Relaxed structures from a DFT study of interstitial Au in BN (F-43m)

They can include metastable forms and reference structures, such as a clean host or a free molecule. Learned potentials proposed many of the starting structures, and made any amorphous part.

A periodic cell (AuB140N140, net moment 1 μB), relaxed in r2SCAN:
281
Lattice="0 -10.829 -7.2194 10.829 7.2194 0 7.2194 0 10.829" pbc="T T T"
B 10.826 -3.606 -7.209
N 0.901 -9.922 -6.307
N 2.696 -8.112 -6.303
N 9.926 -4.511 -6.308
B 3.613 -9.024 -5.402
B 5.413 -7.227 -5.404
B 7.217 -5.415 -5.412
B 9.02 -3.614 -5.407
B 10.821 -1.821 -5.397
B 1.813 -7.308 -5.295
B 3.659 -5.485 -5.226
N 2.709 -9.929 -4.503
N 0.893 -8.166 -4.456
N 4.512 -8.132 -4.492
N 6.315 -6.32 -4.504
N 8.123 -4.515 -4.504
N 6.353 -2.701 -4.468
N 9.923 -2.713 -4.502
N 2.715 -6.413 -4.383
N 4.545 -4.513 -4.445
B 1.808 -9.055 -3.571
B 7.219 -7.224 -3.608
B 5.435 -5.418 -3.575
B 9.025 -5.419 -3.609
B 3.612 -3.599 -3.573
B 7.234 -3.607 -3.591
B 10.83 -3.618 -3.603
B 5.42 -1.79 -3.595
B 9.024 -1.806 -3.599
B 10.817 -0.013 -3.57
B 3.62 -7.271 -3.538
B 1.782 -5.434 -3.533
N 2.712 -8.156 -2.663
N 6.317 -8.126 -2.703
N 4.52 -6.33 -2.677
N 8.122 -6.323 -2.71
N 2.699 -4.514 -2.684
N 6.326 -4.513 -2.69
N 9.93 -4.517 -2.709
N 4.508 -2.696 -2.694
N 8.129 -2.704 -2.697
N 11.734 -2.723 -2.694
N 6.315 -0.888 -2.701
N 9.922 -0.904 -2.693
N 8.112 0.907 -2.697
N 11.717 0.89 -2.668
B 3.616 -9.044 -1.782
B 5.42 -7.228 -1.792
B 3.609 -5.421 -1.79
B 7.223 -5.418 -1.806
B 10.839 -5.421 -1.817
B 1.797 -3.601 -1.786
B 5.407 -3.604 -1.807
B 9.03 -3.606 -1.809
B 12.646 -3.62 -1.805
B 3.604 -1.792 -1.795
B 7.213 -1.792 -1.812
B 10.832 -1.807 -1.799
B 5.41 0.012 -1.801
B 9.018 0.012 -1.804
B 12.635 -0.016 -1.778
B 7.218 1.804 -1.799
B 10.815 1.811 -1.782
N 4.518 -8.13 -0.89
N 8.121 -8.129 -0.912
N 2.709 -6.322 -0.89
N 6.318 -6.322 -0.904
N 9.933 -6.329 -0.926
N 4.504 -4.511 -0.904
N 8.12 -4.511 -0.919
N 11.75 -4.52 -0.923
N 2.704 -2.7 -0.894
N 6.295 -2.695 -0.925
N 9.93 -2.697 -0.918
N 13.547 -2.719 -0.898
N 0.899 -0.892 -0.889
N 4.504 -0.889 -0.899
N 8.109 -0.877 -0.923
N 11.734 -0.906 -0.897
N 6.309 0.913 -0.899
N 9.923 0.916 -0.904
N 8.126 2.699 -0.891
N 11.729 2.711 -0.891
N 9.922 4.517 -0.887
B 12.678 -5.43 -0.05
B 5.419 -9.029 0.006
B 3.612 -7.228 0.009
B 7.22 -7.226 -0.015
B 5.403 -5.417 -0.013
B 9.032 -5.413 -0.037
B 3.607 -3.606 0.001
B 7.191 -3.594 -0.048
B 10.848 -3.6 -0.031
B 14.466 -3.619 -0.017
B 1.802 -1.799 0.008
B 5.403 -1.793 -0.008
B 9.014 -1.765 -0.047
B 12.638 -1.813 0.004
B 3.604 0.01 0.005
B 7.21 0.016 -0.005
B 10.828 0.02 -0.016
B 5.412 1.811 0.004
B 9.023 1.809 0.003
B 12.635 1.805 0.008
B 7.236 3.592 0.004
B 10.827 3.613 0.01
B 9.021 5.416 0.01
N 11.786 -6.38 0.797
N 9.946 -4.5 0.826
N 13.597 -4.523 0.846
N 8.062 -2.654 0.796
N 9.921 -0.845 0.843
N 6.323 -8.121 0.903
N 4.515 -6.32 0.903
N 8.12 -6.322 0.869
N 2.711 -4.51 0.904
N 6.292 -4.509 0.865
N 4.51 -2.701 0.899
N 11.735 -2.712 0.887
N 15.351 -2.709 0.904
N 2.706 -0.896 0.907
N 6.297 -0.883 0.891
N 13.539 -0.908 0.907
N 4.503 0.912 0.906
N 8.111 0.917 0.897
N 11.735 0.907 0.902
N 6.312 2.708 0.909
N 9.927 2.708 0.907
N 8.124 4.509 0.911
N 11.732 4.515 0.908
B 9.029 -7.247 1.742
B 10.961 -5.468 1.656
B 7.193 -5.411 1.739
B 8.974 -3.48 1.654
B 7.218 -9.022 1.807
B 5.419 -7.223 1.804
B 3.614 -5.417 1.803
B 5.412 -3.608 1.792
B 12.686 -3.642 1.755
B 16.244 -3.609 1.81
B 3.611 -1.801 1.804
B 7.197 -1.772 1.779
B 10.802 -1.758 1.752
B 14.44 -1.811 1.81
B 1.805 0 1.812
B 5.406 0.012 1.804
B 9.012 0.022 1.788
B 12.635 -0.005 1.808
B 7.212 1.811 1.807
B 10.831 1.804 1.805
B 9.024 3.609 1.809
B 12.637 3.609 1.805
B 10.829 5.414 1.81
N 10.004 -6.372 2.529
N 11.962 -4.719 2.478
N 8.067 -4.434 2.525
N 9.723 -2.478 2.473
N 6.319 -9.924 2.714
N 8.13 -8.108 2.712
N 6.334 -6.309 2.709
N 4.522 -4.512 2.703
N 15.345 -4.515 2.71
N 6.317 -2.699 2.694
N 13.541 -2.716 2.709
N 4.514 -0.9 2.705
N 11.727 -0.903 2.704
N 15.349 -0.901 2.71
N 8.069 -0.849 2.695
N 6.303 0.915 2.708
N 9.924 0.904 2.7
N 13.545 0.903 2.704
N 8.12 2.706 2.708
N 11.736 2.705 2.704
N 9.929 4.509 2.709
N 13.543 4.512 2.704
N 11.734 6.316 2.711
B 9.328 -5.109 2.906
B 9.021 -9.017 3.618
B 7.2 -7.239 3.619
B 10.84 -7.214 3.603
B 5.425 -5.413 3.609
B 12.68 -5.449 3.571
Au 10.671 -3.766 3.641
B 7.224 -3.594 3.595
B 14.436 -3.613 3.612
B 5.42 -1.8 3.603
B 8.991 -1.758 3.564
B 12.655 -1.788 3.638
B 16.237 -1.812 3.616
B 3.617 -0.003 3.613
B 7.201 0.02 3.602
B 10.83 -0.005 3.601
B 14.453 0.009 3.613
B 5.415 1.802 3.616
B 9.024 1.801 3.605
B 12.64 1.8 3.603
B 10.833 3.604 3.605
B 14.449 3.608 3.603
B 12.641 5.411 3.607
B 8.948 -5.49 4.352
N 11.717 -6.32 4.527
N 6.33 -4.518 4.517
N 13.54 -4.514 4.512
N 4.526 -2.709 4.502
N 8.118 -2.717 4.519
N 15.341 -2.71 4.519
N 6.318 -0.899 4.509
N 9.925 -0.899 4.503
N 13.571 -0.873 4.517
N 17.136 -0.914 4.523
N 4.517 0.897 4.518
N 8.119 0.904 4.508
N 11.737 0.897 4.502
N 15.357 0.91 4.513
N 9.929 2.701 4.503
N 13.549 2.703 4.5
N 11.74 4.506 4.503
N 13.547 6.312 4.506
N 8.014 -6.425 4.691
N 11.879 -2.56 4.677
N 9.753 -4.684 5.097
B 5.419 -3.601 5.417
B 7.213 -1.8 5.417
B 10.858 -1.765 5.449
B 14.449 -1.8 5.427
B 5.423 -0.003 5.412
B 9.025 -0.004 5.406
B 12.645 0.011 5.418
B 16.233 -0.004 5.429
B 7.221 1.801 5.411
B 10.834 1.791 5.397
B 14.448 1.808 5.412
B 9.026 3.601 5.402
B 12.648 3.599 5.394
B 14.458 5.411 5.4
B 7.132 -5.402 5.53
B 12.671 -3.58 5.453
B 8.952 -3.556 5.599
N 6.31 -2.7 6.328
N 8.119 -0.899 6.321
N 15.345 -0.9 6.329
N 6.321 0.901 6.318
N 9.926 0.897 6.308
N 13.547 0.908 6.316
N 11.742 2.685 6.286
N 15.349 2.709 6.316
N 13.564 4.5 6.286
N 15.36 6.315 6.303
N 8.024 -4.498 6.443
N 9.921 -2.668 6.381
N 11.736 -0.861 6.355
N 17.107 0.895 6.371
B 7.217 0.002 7.223
B 10.831 0.019 7.233
B 14.437 0.006 7.224
B 9.024 1.792 7.202
B 12.642 1.802 7.211
B 10.846 3.578 7.168
B 14.451 3.608 7.212
B 16.246 5.42 7.221
B 7.168 -3.592 7.288
B 9.019 -1.776 7.254
B 16.218 1.81 7.252
N 6.316 -0.898 8.129
N 9.922 -0.881 8.143
N 8.12 0.906 8.125
N 11.733 0.917 8.129
N 9.929 2.682 8.086
N 13.551 2.696 8.112
N 15.352 4.507 8.12
N 8.108 -2.691 8.153
N 17.117 2.713 8.162
B 7.212 -1.794 9.044
B 9.02 0.013 9.036
B 10.829 1.809 9.021
B 12.664 3.59 9.004
B 16.233 3.611 9.046
B 14.46 5.403 9.014
N 9.922 0.916 9.936
N 11.735 2.711 9.925
N 13.588 4.46 9.924

A periodic cell (AuB140N140, charge +2, net moment 1 μB), relaxed in r2SCAN with forces of up to 0.16 eV/Å left:
281
Lattice="0 -10.829 -7.2194 10.829 7.2194 0 7.2194 0 10.829" pbc="T T T"
N 0.903 -9.925 -6.315
N 2.704 -8.116 -6.314
N 9.932 -4.513 -6.313
B 3.612 -9.029 -5.403
B 1.8 -7.264 -5.367
B 5.428 -7.233 -5.395
B 7.237 -5.421 -5.403
B 9.029 -3.615 -5.41
B 10.824 -1.818 -5.409
N 2.706 -9.926 -4.509
N 0.897 -8.14 -4.495
N 4.508 -8.122 -4.502
N 2.699 -6.363 -4.458
N 6.32 -6.319 -4.507
N 4.512 -4.512 -4.502
N 8.132 -4.516 -4.503
N 6.354 -2.704 -4.476
N 9.929 -2.712 -4.506
B 1.807 -9.036 -3.596
B 3.611 -7.242 -3.578
B 7.219 -7.222 -3.607
B 1.793 -5.424 -3.573
B 5.419 -5.417 -3.602
B 9.03 -5.419 -3.609
B 3.607 -3.607 -3.601
B 7.236 -3.609 -3.596
B 10.833 -3.614 -3.608
B 5.42 -1.794 -3.598
B 9.031 -1.806 -3.605
B 10.828 -0.006 -3.596
N 2.707 -8.135 -2.692
N 6.312 -8.119 -2.705
N 4.511 -6.32 -2.701
N 8.121 -6.32 -2.708
N 2.703 -4.512 -2.702
N 6.317 -4.514 -2.706
N 9.931 -4.515 -2.702
N 4.506 -2.703 -2.71
N 8.133 -2.706 -2.696
N 11.734 -2.713 -2.7
N 6.319 -0.893 -2.704
N 9.931 -0.905 -2.702
N 8.127 0.903 -2.71
N 11.728 0.896 -2.694
B 3.611 -9.028 -1.799
B 5.41 -7.223 -1.805
B 3.607 -5.416 -1.802
B 7.21 -5.422 -1.817
B 10.833 -5.419 -1.813
B 1.803 -3.604 -1.799
B 5.402 -3.608 -1.816
B 9.029 -3.61 -1.809
B 12.643 -3.609 -1.807
B 3.604 -1.8 -1.805
B 7.215 -1.797 -1.815
B 10.839 -1.802 -1.806
B 5.413 0.006 -1.803
B 9.03 0.012 -1.815
B 12.638 -0.004 -1.796
B 7.238 1.793 -1.804
B 10.83 1.813 -1.801
N 4.51 -8.124 -0.9
N 8.116 -8.123 -0.906
N 2.708 -6.317 -0.901
N 6.311 -6.32 -0.906
N 9.927 -6.328 -0.912
N 4.508 -4.511 -0.905
N 8.113 -4.514 -0.912
N 11.737 -4.518 -0.897
N 2.707 -2.703 -0.902
N 6.297 -2.702 -0.922
N 9.929 -2.706 -0.895
N 13.541 -2.711 -0.9
N 0.902 -0.899 -0.899
N 4.505 -0.895 -0.906
N 8.115 -0.881 -0.922
N 11.736 -0.904 -0.9
N 6.316 0.909 -0.902
N 9.933 0.916 -0.915
N 8.146 2.689 -0.901
N 11.734 2.712 -0.901
N 9.932 4.512 -0.898
B 8.992 -5.449 -0.051
B 5.413 -9.027 -0.004
B 3.608 -7.221 -0.002
B 7.2 -7.237 -0.019
B 5.4 -5.42 -0.012
B 12.689 -5.425 -0.049
B 3.606 -3.606 -0.002
B 7.175 -3.607 -0.044
B 10.861 -3.583 -0.014
B 14.472 -3.611 -0.024
B 1.804 -1.803 0.002
B 5.397 -1.796 -0.01
B 9.019 -1.75 -0.049
B 12.645 -1.8 -0.002
B 3.604 0.002 0.001
B 7.213 0.019 -0.006
B 10.836 0.033 -0.025
B 5.422 1.801 0.011
B 9.037 1.808 -0.003
B 12.638 1.811 -0.001
B 7.267 3.573 0.008
B 10.835 3.612 0.003
B 9.035 5.41 0.006
B 10.829 7.217 0.002
N 11.793 -6.409 0.822
N 8.031 -2.645 0.818
N 9.918 -0.838 0.847
N 6.313 -8.126 0.898
N 4.509 -6.318 0.898
N 8.107 -6.33 0.886
N 2.711 -4.508 0.9
N 6.309 -4.512 0.892
N 9.903 -4.539 0.871
N 13.601 -4.528 0.852
N 4.511 -2.702 0.9
N 11.726 -2.718 0.917
N 15.348 -2.709 0.899
N 2.707 -0.899 0.903
N 6.289 -0.876 0.892
N 13.537 -0.905 0.904
N 4.504 0.911 0.903
N 8.114 0.921 0.895
N 11.738 0.911 0.898
N 6.322 2.703 0.909
N 9.934 2.708 0.904
N 8.138 4.503 0.911
N 11.735 4.514 0.904
B 11.124 -5.554 1.74
B 8.887 -3.309 1.737
B 7.208 -9.037 1.798
B 8.99 -7.263 1.769
B 5.404 -7.228 1.795
B 3.608 -5.411 1.799
B 7.175 -5.445 1.766
B 5.404 -3.606 1.799
B 12.736 -3.633 1.759
B 16.248 -3.613 1.804
B 3.607 -1.801 1.804
B 14.448 -1.805 1.802
B 7.158 -1.736 1.8
B 10.81 -1.703 1.756
B 1.805 -0.002 1.807
B 5.396 0.019 1.808
B 9.004 0.047 1.792
B 12.64 0.011 1.801
B 7.215 1.814 1.811
B 10.835 1.812 1.803
B 9.034 3.608 1.81
B 12.637 3.613 1.803
B 10.834 5.413 1.807
B 9.589 -4.844 2.301
N 12.049 -4.778 2.529
N 9.665 -2.386 2.523
N 6.316 -9.93 2.707
N 8.114 -8.127 2.704
N 6.312 -6.321 2.701
N 9.906 -6.318 2.682
N 4.516 -4.508 2.703
N 8.119 -4.529 2.679
N 15.353 -4.52 2.707
N 6.317 -2.698 2.704
N 13.552 -2.714 2.71
N 4.509 -0.897 2.707
N 11.729 -0.887 2.706
N 15.345 -0.903 2.704
N 8.045 -0.816 2.704
N 6.293 0.927 2.71
N 9.923 0.913 2.703
N 13.543 0.908 2.703
N 8.122 2.709 2.71
N 11.737 2.71 2.706
N 9.934 4.51 2.712
N 13.539 4.515 2.707
N 11.735 6.317 2.71
Au 10.773 -3.659 3.472
B 9.021 -9.033 3.61
B 7.181 -7.257 3.605
B 12.758 -5.499 3.619
B 5.411 -5.409 3.605
B 7.192 -3.559 3.649
B 14.456 -3.618 3.615
B 5.406 -1.79 3.614
B 12.678 -1.763 3.638
B 16.237 -1.816 3.61
B 8.941 -1.678 3.614
B 3.61 0.003 3.612
B 7.181 0.047 3.612
B 10.828 0.017 3.608
B 14.455 0.016 3.608
B 5.405 1.812 3.616
B 9.021 1.81 3.609
B 12.638 1.807 3.604
B 10.833 3.608 3.607
B 14.44 3.612 3.604
B 12.637 5.415 3.608
B 10.874 -7.247 3.656
B 8.933 -5.507 3.843
N 11.741 -6.327 4.521
N 6.325 -4.506 4.51
N 13.56 -4.522 4.519
N 4.518 -2.704 4.505
N 8.112 -2.693 4.515
N 15.345 -2.712 4.516
N 6.309 -0.89 4.513
N 9.919 -0.877 4.514
N 13.576 -0.866 4.514
N 17.133 -0.917 4.513
N 4.509 0.905 4.516
N 8.112 0.917 4.515
N 11.736 0.905 4.507
N 15.356 0.913 4.509
N 9.927 2.706 4.509
N 13.544 2.707 4.505
N 11.736 4.511 4.512
N 13.539 6.317 4.512
N 8.05 -6.387 4.556
N 11.885 -2.553 4.663
N 9.731 -4.709 4.772
B 5.412 -3.598 5.418
B 7.205 -1.785 5.427
B 10.856 -1.761 5.449
B 14.456 -1.799 5.424
B 5.415 0.006 5.412
B 9.018 0.016 5.42
B 12.645 0.015 5.419
B 16.239 -0.003 5.418
B 7.213 1.808 5.414
B 10.83 1.797 5.403
B 14.446 1.809 5.41
B 9.019 3.599 5.401
B 12.642 3.602 5.399
B 14.453 5.417 5.401
B 10.836 -5.468 5.5
B 7.176 -5.415 5.46
B 8.971 -3.598 5.497
B 12.675 -3.582 5.451
N 6.316 -2.701 6.319
N 9.924 -2.702 6.325
N 8.118 -0.895 6.319
N 11.735 -0.863 6.35
N 15.35 -0.901 6.324
N 6.315 0.904 6.316
N 9.924 0.91 6.319
N 13.547 0.908 6.316
N 17.134 0.897 6.332
N 11.737 2.689 6.298
N 15.351 2.709 6.312
N 13.559 4.503 6.295
N 15.356 6.317 6.304
N 8.076 -4.515 6.368
B 7.197 -3.6 7.249
B 9.02 -1.794 7.228
B 7.215 0.002 7.22
B 10.829 0.017 7.233
B 14.443 0.003 7.219
B 9.015 1.797 7.211
B 12.643 1.796 7.213
B 16.24 1.807 7.227
B 10.831 3.566 7.177
B 14.459 3.604 7.211
B 16.252 5.418 7.217
N 8.118 -2.701 8.129
N 6.319 -0.901 8.122
N 9.923 -0.894 8.126
N 8.118 0.902 8.121
N 11.732 0.916 8.131
N 9.924 2.703 8.116
N 13.563 2.685 8.113
N 17.141 2.71 8.131
N 15.362 4.502 8.114
B 7.22 -1.801 9.03
B 9.019 0 9.026
B 10.828 1.801 9.027
B 12.701 3.55 9.023
B 16.255 3.605 9.031
B 14.487 5.39 9.015
N 9.924 0.907 9.928
N 11.735 2.712 9.931
N 13.622 4.435 9.928

A periodic cell (AuB64N64, charge +3, net moment 2 μB), relaxed in HSE06 with forces of up to 0.32 eV/Å left:
129
Lattice="-7.2194 0 7.2194 0 7.2194 7.2194 -7.2194 7.2194 0" pbc="T T T"
B -3.58 1.815 1.816
B -9.003 7.237 1.816
B -5.353 3.644 1.856
B -7.173 5.466 1.856
N -2.681 2.72 2.716
N -4.468 4.527 2.737
N -6.291 6.35 2.737
N -8.097 8.136 2.716
B -5.389 1.814 3.627
B -1.813 1.785 3.577
B -7.194 3.624 3.639
B -3.608 3.617 3.598
B -9.003 5.429 3.627
B -5.391 5.427 3.63
B -10.817 7.22 3.609
B -7.2 7.209 3.599
N -4.487 2.72 4.524
N -6.289 4.528 4.531
N -2.751 4.573 4.454
N -8.097 6.33 4.524
N -4.486 6.331 4.523
N -9.913 8.124 4.51
N -6.245 8.066 4.453
N -8.116 9.921 4.524
B -1.883 3.872 5.325
B -6.944 8.934 5.324
B -7.191 1.823 5.432
B -3.627 1.785 5.393
B -8.994 3.626 5.432
B -5.395 3.622 5.432
B -10.8 5.429 5.423
B -7.196 5.421 5.432
B -3.618 5.464 5.432
B -12.608 7.237 5.423
B -9.032 7.19 5.393
B -5.353 7.199 5.432
B -8.456 9.578 5.961
N -6.024 9.737 6.117
N -8.298 12.012 6.12
N -6.288 2.725 6.331
N -8.092 4.529 6.331
N -4.48 4.528 6.333
N -9.9 6.33 6.327
N -6.289 6.337 6.333
N -2.713 6.371 6.327
N -11.706 8.136 6.327
N -8.115 8.139 6.31
N -4.447 8.103 6.327
N -9.896 9.922 6.31
B -8.994 1.823 7.235
B -10.788 3.624 7.232
B -7.192 3.625 7.233
B -8.994 5.421 7.23
B -5.387 5.43 7.247
B -1.834 5.523 7.242
B -14.413 7.249 7.232
B -10.828 7.209 7.224
B -3.578 7.239 7.242
B -12.615 9.043 7.23
B -5.294 8.982 7.241
Au -7.264 10.767 7.164
B -3.607 3.665 7.273
B -12.573 5.464 7.253
B -7.153 7.209 7.273
B -9.1 8.936 7.476
N -8.092 2.725 8.135
N -9.894 4.528 8.134
N -6.288 4.529 8.136
N -11.689 6.347 8.134
N -8.091 6.337 8.134
N -4.484 6.334 8.138
N -13.508 8.143 8.134
N -6.289 8.142 8.134
N -2.679 8.139 8.136
N -11.699 9.945 8.134
N -4.477 9.942 8.132
N -9.894 11.749 8.135
N -8.094 13.561 8.133
N -9.97 8.066 8.179
N -6.146 11.893 8.288
N -8.305 9.733 8.407
B -8.994 3.621 9.029
B -10.797 5.426 9.035
B -7.18 5.43 9.039
B -12.611 7.239 9.035
B -5.375 7.227 9.05
B -14.415 9.042 9.029
B -12.607 10.857 9.039
B -10.81 12.662 9.05
B -8.995 7.199 9.071
B -10.838 9.041 9.071
B -7.18 8.982 9.132
B -9.054 10.859 9.131
N -8.092 4.527 9.943
N -9.902 6.33 9.937
N -6.285 6.333 9.939
N -11.707 8.134 9.937
N -4.487 8.136 9.937
N -13.509 9.945 9.943
N -11.703 11.752 9.939
N -9.9 13.55 9.937
N -8.099 8.101 9.979
N -9.935 9.937 9.979
N -6.291 9.942 9.95
N -8.095 11.746 9.95
B -7.154 3.663 10.817
B -8.996 5.462 10.807
B -10.8 7.237 10.845
B -7.18 7.239 10.848
B -12.574 9.04 10.806
B -10.798 10.858 10.848
B -12.595 12.661 10.834
B -9 9.036 10.872
N -8.1 6.37 11.71
N -9.9 8.137 11.745
N -6.287 8.139 11.746
N -11.666 9.936 11.709
N -8.095 9.942 11.75
N -13.508 11.749 11.746
N -9.898 11.75 11.746
N -11.706 13.55 11.742
B -7.179 5.521 12.59
B -9.001 7.262 12.646
B -10.774 9.035 12.647
B -12.516 10.859 12.589
N -8.095 8.143 13.549
N -9.894 9.942 13.549
N -11.696 11.746 13.548
N -13.51 13.561 13.548

A periodic cell (AuB64N64, charge +2, net moment 1 μB), relaxed in HSE06 with forces of up to 0.14 eV/Å left:
129
Lattice="-7.2194 0 7.2194 0 7.2194 7.2194 -7.2194 7.2194 0" pbc="T T T"
B -3.58 1.817 1.82
B -5.362 3.647 1.839
B -7.17 5.456 1.839
B -9 7.238 1.82
N -2.683 2.722 2.718
N -4.47 4.525 2.731
N -6.292 6.348 2.731
N -8.096 8.134 2.718
B -5.392 1.817 3.624
B -1.808 1.789 3.579
B -7.193 3.624 3.63
B -3.608 3.623 3.599
B -9 5.425 3.624
B -5.39 5.427 3.621
B -10.818 7.219 3.614
B -7.194 7.21 3.599
N -4.488 2.723 4.522
N -6.288 4.529 4.527
N -2.756 4.576 4.454
N -8.095 6.329 4.522
N -4.487 6.33 4.516
N -9.913 8.124 4.512
N -6.242 8.062 4.455
N -8.12 9.916 4.5
B -7.193 1.823 5.43
B -3.623 1.79 5.395
B -8.995 3.624 5.43
B -5.395 3.623 5.43
B -1.906 3.916 5.371
B -10.802 5.422 5.426
B -7.194 5.422 5.43
B -3.62 5.474 5.431
B -12.614 7.235 5.426
B -9.027 7.194 5.395
B -5.344 7.197 5.431
B -6.907 8.909 5.374
B -8.434 9.607 5.921
N -5.983 9.683 6.161
N -8.351 12.058 6.157
N -6.289 2.725 6.331
N -8.092 4.528 6.331
N -4.482 4.531 6.332
N -9.899 6.33 6.326
N -6.286 6.335 6.332
N -2.733 6.389 6.334
N -11.706 8.137 6.326
N -8.112 8.139 6.305
N -4.429 8.084 6.334
N -9.897 9.924 6.305
Au -7.254 10.787 7.083
B -8.996 1.822 7.236
B -10.79 3.62 7.235
B -7.193 3.624 7.235
B -8.994 5.422 7.231
B -1.849 5.538 7.242
B -14.417 7.247 7.235
B -10.822 7.215 7.225
B -3.579 7.239 7.245
B -12.614 9.043 7.231
B -5.28 8.967 7.243
B -3.607 3.669 7.276
B -5.387 5.429 7.25
B -12.58 5.458 7.255
B -7.148 7.209 7.277
B -9.078 8.954 7.456
N -8.093 2.725 8.137
N -9.893 4.529 8.135
N -6.29 4.527 8.139
N -8.092 6.336 8.135
N -4.487 6.33 8.145
N -11.687 6.35 8.129
N -13.508 8.144 8.135
N -6.282 8.128 8.142
N -2.678 8.14 8.143
N -11.7 9.945 8.135
N -4.468 9.937 8.138
N -9.906 11.754 8.141
N -8.1 13.569 8.137
N -9.956 8.08 8.167
N -6.153 11.885 8.272
N -8.281 9.752 8.382
B -8.995 3.623 9.033
B -10.8 5.428 9.033
B -7.183 5.427 9.044
B -12.609 7.237 9.034
B -14.414 9.041 9.033
B -12.609 10.853 9.044
B -8.995 7.207 9.066
B -5.38 7.222 9.055
B -10.829 9.041 9.066
B -7.183 8.993 9.112
B -9.042 10.853 9.111
B -10.814 12.656 9.054
N -8.095 4.528 9.946
N -9.902 6.333 9.932
N -6.289 6.327 9.947
N -11.703 8.135 9.932
N -4.487 8.133 9.941
N -13.509 9.941 9.946
N -6.29 9.943 9.945
N -11.709 11.747 9.947
N -8.093 11.747 9.944
N -9.903 13.549 9.941
N -8.095 8.107 9.971
N -9.929 9.941 9.97
B -8.999 5.466 10.81
B -10.799 7.238 10.841
B -7.188 7.241 10.846
B -12.572 9.037 10.81
B -10.796 10.849 10.846
B -14.385 10.871 10.834
B -12.607 12.649 10.849
B -8.999 9.037 10.862
N -8.101 6.377 11.705
N -9.898 8.139 11.739
N -6.288 8.139 11.745
N -11.661 9.934 11.706
N -8.095 9.942 11.746
N -9.897 11.748 11.745
N -11.71 13.545 11.747
N -13.521 11.736 11.763
B -7.216 5.521 12.609
B -9.008 7.262 12.646
B -10.775 9.028 12.646
B -12.518 10.822 12.61
N -8.097 8.143 13.548
N -9.894 9.94 13.548
N -11.694 11.74 13.551
N -13.516 13.563 13.55

A periodic cell (AuB64N64, charge +1), relaxed in HSE06 with forces of up to 0.39 eV/Å left:
129
Lattice="-7.2194 0 7.2194 0 7.2194 7.2194 -7.2194 7.2194 0" pbc="T T T"
B -3.583 1.818 1.813
B -5.369 3.647 1.838
B -7.17 5.448 1.837
B -8.999 7.234 1.813
N -2.681 2.721 2.716
N -4.47 4.525 2.733
N -6.293 6.347 2.734
N -8.096 8.136 2.716
B -5.393 1.819 3.622
B -1.803 1.795 3.588
B -7.194 3.623 3.63
B -3.606 3.624 3.6
B -8.998 5.424 3.623
B -5.391 5.427 3.623
B -10.815 7.221 3.611
B -7.194 7.211 3.6
N -4.488 2.722 4.522
N -6.289 4.529 4.53
N -2.753 4.574 4.452
N -8.095 6.33 4.523
N -4.488 6.329 4.518
N -9.911 8.126 4.513
N -6.245 8.065 4.453
N -8.118 9.92 4.517
B -7.193 1.821 5.429
B -3.618 1.796 5.402
B -8.996 3.625 5.429
B -5.393 3.624 5.43
B -1.869 3.912 5.351
B -10.803 5.424 5.427
B -7.194 5.424 5.43
B -3.615 5.469 5.432
B -12.613 7.234 5.427
B -9.022 7.199 5.402
B -5.349 7.203 5.432
B -6.907 8.948 5.354
B -8.44 9.599 5.977
N -5.984 9.722 6.121
N -8.313 12.055 6.119
N -6.289 2.725 6.331
N -8.092 4.529 6.331
N -4.482 4.529 6.331
N -9.9 6.33 6.327
N -6.289 6.335 6.331
N -2.727 6.382 6.33
N -11.706 8.137 6.327
N -8.113 8.132 6.307
N -4.436 8.09 6.331
N -9.905 9.924 6.306
Au -7.281 10.758 7.135
B -8.997 1.821 7.233
B -10.795 3.623 7.232
B -7.192 3.625 7.234
B -8.995 5.425 7.232
B -5.386 5.432 7.246
B -1.825 5.512 7.221
B -14.414 7.242 7.231
B -10.824 7.212 7.23
B -3.579 7.238 7.235
B -12.611 9.042 7.232
B -5.306 8.992 7.221
B -12.587 5.45 7.255
B -7.157 7.223 7.269
B -10.813 10.88 7.269
B -9.076 8.957 7.514
N -8.092 2.725 8.135
N -9.893 4.529 8.135
N -6.289 4.528 8.136
N -11.69 6.347 8.13
N -8.092 6.336 8.135
N -4.486 6.331 8.139
N -13.508 8.143 8.135
N -6.287 8.133 8.137
N -2.678 8.14 8.138
N -11.701 9.944 8.135
N -4.472 9.941 8.132
N -9.902 11.749 8.137
N -8.096 13.565 8.132
N -9.97 8.067 8.177
N -6.147 11.89 8.278
N -8.305 9.728 8.437
B -8.995 3.624 9.033
B -10.802 5.427 9.035
B -7.182 5.431 9.041
B -12.61 7.235 9.035
B -5.383 7.229 9.043
B -14.413 9.041 9.033
B -12.605 10.855 9.041
B -10.807 12.653 9.043
B -8.994 7.204 9.075
B -10.832 9.042 9.075
B -7.206 8.993 9.119
B -9.043 10.829 9.119
N -8.093 4.528 9.943
N -9.905 6.33 9.935
N -6.286 6.331 9.939
N -11.708 8.132 9.935
N -4.487 8.136 9.937
N -13.509 9.943 9.943
N -11.705 11.75 9.939
N -9.9 13.549 9.937
N -8.093 8.091 9.988
N -9.945 9.943 9.987
N -6.292 9.941 9.951
N -8.095 11.744 9.951
B -8.996 5.467 10.812
B -10.801 7.237 10.844
B -7.191 7.238 10.847
B -12.57 9.041 10.813
B -10.799 10.846 10.847
B -14.379 10.877 10.835
B -12.604 12.652 10.84
B -9.003 9.033 10.864
N -8.094 6.38 11.698
N -9.901 8.136 11.743
N -6.286 8.14 11.746
N -11.657 9.943 11.699
N -8.096 9.941 11.749
N -13.509 11.747 11.742
N -9.897 11.75 11.746
N -11.706 13.549 11.743
B -7.209 5.512 12.602
B -9.004 7.256 12.642
B -10.781 9.033 12.642
B -12.526 10.827 12.603
N -8.096 8.143 13.547
N -9.894 9.941 13.547
N -11.692 11.744 13.547
N -13.512 13.565 13.547
